{"compound": "CoRhO2(OH)2", "space_group": "C2/m", "method": "HSE06", "computed Eg^dir [eV]": 2.90}
{"compound": "Ir2Zn2B", "space_group": "Amm2", "method": "r²SCAN", "density [g/cm^3]": 14.03, "ΔE vs. competing phases [meV atom⁻¹]": 127, "E_coh [eV atom⁻¹]": 4.86, "density of states at the Fermi energy [per eV per atom]": 0.21}
{"compound": "gamma-LiBO2", "lab value": "LiBO2 (P21/c): optical gap 7.56 eV (vacuum-UV transmission cutoff)", "method": "r2SCAN+rVV10", "computed Eg^dir [eV]": 8.19}
{"compound": "PrCo2B2", "space_group": "I4/mmm", "method": "r²SCAN", "ΔHf [eV atom⁻¹]": -0.44}
{"compound": "Si defect model 833735 (extra atoms: 1 Al, 1 Si and 1 H, net charge: +2)", "method": "Our DFT code (PBEsol)", "energy referenced to the starting point [eV]": 1.04}
{"compound": "Ba(OH)Br·2H2O", "space_group": "P4/nmm", "method": "r²SCAN", "ΔHf [eV atom⁻¹]": -1.53}
{"compound": "Ba2PdF6", "space_group": "Cmce", "method": "HSE06", "computed E_gap [eV]": 3.92}
{"compound": "LuCu4Al8", "space_group": "I4/mmm", "method": "r²SCAN", "ΔHf [eV atom⁻¹]": -0.32}
{"compound": "KThPt2", "space_group": "Pmmn", "method": "r²SCAN", "ΔHf [eV atom⁻¹]": -0.84}
{"compound": "F-Si(O)-Si-Br surface dimer", "method": "PBE", "destabilization energy from strain and crowding [eV per dimer]": 0.96, "IP [eV]": 5.96}
{"compound": "CuGaS2:Na ([Na] = 10^18.6 cm⁻³, growth temperature 550 °C, anion share 1, Cu share 1)", "method": "VASP (PBEsol)", "log₁₀(compensating charge density/cm⁻³)": 15.69, "solute supersaturation Δμ [eV]": 0.0293}
{"compound": "LuO(OH)", "space_group": "P21/m", "method": "HSE06", "computed Eg^dir [eV]": 5.61}
{"compound": "zircon-type NdCrO4", "lab value": "volume 13.99 Å³/atom (diffraction)", "method": "PBEsol", "average volume per atom [Å³/atom]": 14.2}
{"compound": "Er2ZrNi2", "space_group": "R-3", "method": "r²SCAN", "average volume per atom [Å³/atom]": 20.2}
{"compound": "LaLuTe3", "space_group": "Cmcm", "method": "PBE", "magnetic moment [μB per atom]": 0.00}
{"compound": "Rh7Ga8", "space_group": "Pm-3m", "method": "r²SCAN", "ΔHf [eV atom⁻¹]": -0.67}
{"compound": "HgCl2", "space_group": "Pnma", "lab value": "volume 27.37 Å³/atom (diffraction)", "method": "HSE06+D3", "average volume per atom [Å³/atom]": 27.1}
{"compound": "crystal of SnSe with sodium doping of 10^18.1 per cm³, thermally annealed at 350 °C following 500 °C growth at anion share 1 under hydrogen at 10^−4 bar", "method": "VASP (PBEsol with hybrid band edges)", "log₁₀(p/cm⁻³)": 19.03, "log₁₀(compensating charge density/cm⁻³)": 14.04, "log10 of the solubility limit in cm⁻³": 20.05, "solute supersaturation Δμ [eV]": -0.471}
{"compound": "NiInSbO6", "space_group": "P312", "method": "r2SCAN+rVV10", "ΔHf [eV atom⁻¹]": -1.48}
{"compound": "Mg4Rh3PtGa", "space_group": "I4mm", "system": "(001) surface", "method": "RPBE", "remark": "on the first side of (001), nearest to Mg and Rh", "DFT-RPBE H2 dissociation barrier starting from the gas-phase molecule [eV]": 1.02, "DFT-RPBE transition state energy for dissociative chemisorption of H2 [eV]": 1.02, "E_ads(dissociated H2, adjacent fragments, RPBE) [eV]": 0.20}
{"compound": "AuCu3-type TmIn3", "system": "(111) facet", "method": "RPBE", "energy of hydrogen adsorption with the revised Perdew–Burke–Ernzerhof (RPBE) functional [eV]": 0.15, "energy of nitrogen adsorption with the revised Perdew–Burke–Ernzerhof (RPBE) functional [eV]": 0.37, "ΔE_H* − ΔE_N* (RPBE) [eV]": -0.22}
{"compound": "BaNi2B2C", "space_group": "I4/mmm", "method": "r²SCAN", "highest magnetic moment on any atom [Bohr magnetons]": 0.08, "saturation magnetic polarisation Js [T]": 0.02, "absolute spin polarisation at the Fermi level [%]": 15}
{"compound": "LiPt3", "space_group": "Pm-3m", "system": "(111) surface", "method": "PBE", "vacuum work function [eV]": 4.93}
{"compound": "10^20.48 cm⁻³ Ga-doped Ge–1 at.% Si grown at a temperature of 750 °C", "method": "Our DFT code (r2SCAN)", "log₁₀(p/cm⁻³)": 20.48, "acceptor depth [eV]": 0.00878}
{"compound": "Sr7Ni5Ga2O20", "space_group": "C2", "method": "r2SCAN+U", "average volume per atom [Å³/atom]": 12.1}
{"compound": "EuPdCu4", "space_group": "P-6m2", "method": "r²SCAN", "density [g/cm^3]": 8.99, "ΔE vs. competing phases [meV atom⁻¹]": 31, "E_coh [eV atom⁻¹]": 3.89, "density of states at the Fermi energy [per eV per atom]": 0.48}
{"compound": "BAs containing 10^18.55 Be atoms/cm³, grown at 900 °C and anion richness 1 (0 = anion-poor, 1 = anion-rich)", "method": "Our DFT code (r2SCAN)", "remark": "in holes, at the solubility limit", "log₁₀(doping limit/cm⁻³)": 19.52}
{"compound": "Pt5GaP", "space_group": "P4/mmm", "method": "r2SCAN+rVV10", "ΔHf [eV atom⁻¹]": -0.49}
{"compound": "WC electrode on a bilayer dielectric of 2.1-nm-thick HfO2 and 0.5-nm-thick SiO2 with 3 carbon atom(s) in the oxygen plane", "method": "Our DFT code (LDA)", "transistor threshold voltage VTH [V]": 0.371, "base-10 logarithm of the gate leakage current density [A/cm²]": -4.42, "channel sheet carrier density [10¹²/cm²]": 5.53, "effective WF [eV]": 4.57, "work of separation W_sep [J m-2]": 8.62}
{"compound": "Cs2AgSbCl6 double perovskite", "space_group": "Fm-3m", "lab value": "volume 30.32 Å³/atom (213 K, diffraction)", "method": "r2SCAN+rVV10", "average volume per atom [Å³/atom]": 29.9}
{"compound": "C16 Zr2Fe", "method": "PBE", "ΔHf [eV atom⁻¹]": -0.15}
{"compound": "Li2Pd", "space_group": "P6/mmm", "system": "(10-10) facet", "method": "r²SCAN", "vacuum work function [eV]": 2.85}